With rev-vdW-DF2, we obtain for ordered Sn0.5Ge0.5Se0.25S0.25Te0.5 (Pm) (-1.5% equibiaxial strain in (001)) a lattice constant a of 4.720 Å, a b-axis lattice constant of 4.027 Å, a unit-cell parameter c of 11.38 Å, a D_calc of 5.751 g cm⁻³, a ⟨d_NN⟩ of 2.677 Å and a shortest Sn–neighbor distance in the first coordination shell of 2.670 Å.

Calculations on a sheet of CoBrCl with PBE+U yield a largest atomic spin magnetic moment of 2.710 μB.

With DFT (PBEsol), we obtain for Ta2WMo2C5 (P3m1) (+1% equibiaxial strain in (0001)) an out-of-plane strain ε_⊥ for the (0001) orientation of -0.389 %.

With revTPSS, we obtain for LuSc2AlN4 (I-4m2) (remark: doubtful: the gap is so narrow that the bands may be inverted) a conduction-band effective mass of 0.17 mₑ.

Calculations on CuZnO2 (P4/nmm) with MACE-MPA-0 (machine-learned potential) yield a heat of formation of -0.88 eV atom⁻¹.

With DFT (PBEsol), we obtain for CaHfMoO6 (P312) (remark: doubtful) a linear birefringence (e-ray index minus o-ray index) of -0.386.

With DFT (PBE), we obtain for ordered Cd0.5Zn0.5Al2O4 (F-43m) a lattice constant a of 8.337 Å, a D_calc of 4.742 g cm⁻³, a ⟨d_NN⟩ of 1.958 Å, a shortest O–neighbor distance in the first coordination shell of 1.925 Å and a distance from oxygen to the furthest atom in its first coordination sphere of 2.097 Å.

Calculations on SrTiNi2Sb2 (R3m) with MACE-MPA-0 (machine-learned potential) yield an average volume per atom of 21.7 Å^3/atom.

With DFT (PBEsol), we obtain for LaPt4In (F-43m) (+0.5% biaxial strain in the (001) plane) a D_calc of 15.37 g cm⁻³, a ⟨d_NN⟩ of 2.839 Å, a shortest Pt–neighbor distance in the first coordination shell of 2.683 Å, a distance from platinum to the furthest atom in its first coordination sphere of 2.725 Å and an out-of-plane strain ε_⊥ for the (001) orientation of -0.595 %.

Calculations on Mo6NiSe8 (R-3) with DFT (PBE) yield an electronic density of states near the Fermi level (within about 0.4 eV) of 0.765 states/eV per atom, a spin polarisation near the Fermi level of -17.39 % and a largest atomic spin magnetic moment of 0.474 μB.

Calculations on rhombohedral BaTiO3 (P = 10 GPa) with DFT (PBE) (remark: without LO-TO splitting) yield a maximum zone-center phonon frequency (no LO-TO splitting) of 513 cm-1. When BaTiO3 (R3m) at ambient pressure is measured, the highest zone-centre phonon is 522 cm⁻¹ (single crystal, Raman scattering).

Calculations on MgTa2O6 (P42/mnm) with DFT (r2SCAN) yield a hole conductivity effective mass (directional harmonic mean) of 1.931 mₑ.